GGA-PBEsol predicts that Mn2AgAl3 (space group P4/mmm) (-1.5% uniaxial strain along [001]) has a density of states within about 0.2 eV of the Fermi level of 0.541 states/eV per atom, a spin polarisation near the Fermi level of -32.89 %, a largest spin moment on one atom of 2.035 μB, a magnetocrystalline anisotropy (positive for an easy axis) of 0.094 meV/atom, a magnetocrystalline anisotropy per volume (positive for an easy axis) of 1.102 MJ/m³ and an orbital moment of the most magnetic element of 0.030 μB. r²SCAN gives Hf5AlC2 (space group P-6m2) a volume of 17.1 Å³ per atom. EAM (force field) predicts that Pd₅Ni intermetallic (space group No. 12) has a lowest optical phonon at the zone centre (negative if imaginary) of 86.58 cm⁻¹. HSE06+D3 predicts that Bi₄Se₃Te₃ (space group No. 160) (+0.8% uniaxial deformation along [112̄0]) has a mean transverse strain of -0.251 %. GGA-PBEsol predicts that monoclinic silver antimony sulfide (space group No. 15) (relaxed from C2) has a volume of 22.1 Å³ per atom. In experiments on it, the volume is 23.17 Å³/atom (diffraction). GAM predicts that Ag₂AuCu₅ intermetallic (space group No. 74) has a density of states within about 0.4 eV of the Fermi level of 0.262 states/eV per atom. HSE predicts that Ti₃NbCo₂ intermetallic (space group No. 123) has a density of states within about 0.2 eV of the Fermi level of 0.698 states/eV per atom, an elastic constant C11 of 206.7 GPa, an elastic constant C12 of 207.2 GPa, an elastic constant C13 of 136.9 GPa, an elastic constant C33 of 239.5 GPa and an elastic constant C44 of 81.01 GPa. SevenNet-l3i5 (machine-learned potential) predicts that ZrHf₄Co intermetallic (space group No. 123) (-2.4% uniaxial deformation along [001]) has an energy relative to the unstrained cell of 2.425 meV/atom and a uniaxial stress, positive in tension of -1.636 GPa.